DFT results

## W3MoS8 [P-6m2], at 2 GPa
PBE+D3(BJ) results
volume: 16.8 Å³ per atom

## hawleyite (cadmium(II) sulfide)
PBE+D3(BJ) results
volume: 25.2 Å³ per atom
measured: volume = 24.81 Å³/atom (diffraction)

## tetragonal RuSn2 [P42/mnm]
PBEsol results
volume: 23.4 Å³ per atom
measured: RuSn2 (I4/mcm): volume = 19.37 Å³/atom (diffraction)

## B2 ScAl, +1.5% biaxial strain in the (111) plane
PBEsol results
volume: 19.2 Å³ per atom

## tetragonal ordered Rb0.5K0.5Cl [P4/mmm], +1.5% uniaxial strain along [100]
PBE results
volume: 35.4 Å³ per atom

## cubic KCaZrBiO6 [F-43m]
SevenNet-l3i5 (machine-learned potential) results
volume: 14.8 Å³ per atom

## hexagonal TiSn [P63/mmc]
PET-OMAD-S (machine-learned potential) results
volume: 24.2 Å³ per atom

## rhombohedral AsRuO3 [R3m], -0.8% biaxial strain in the (0001) plane
PBEsol results
volume: 12.7 Å³ per atom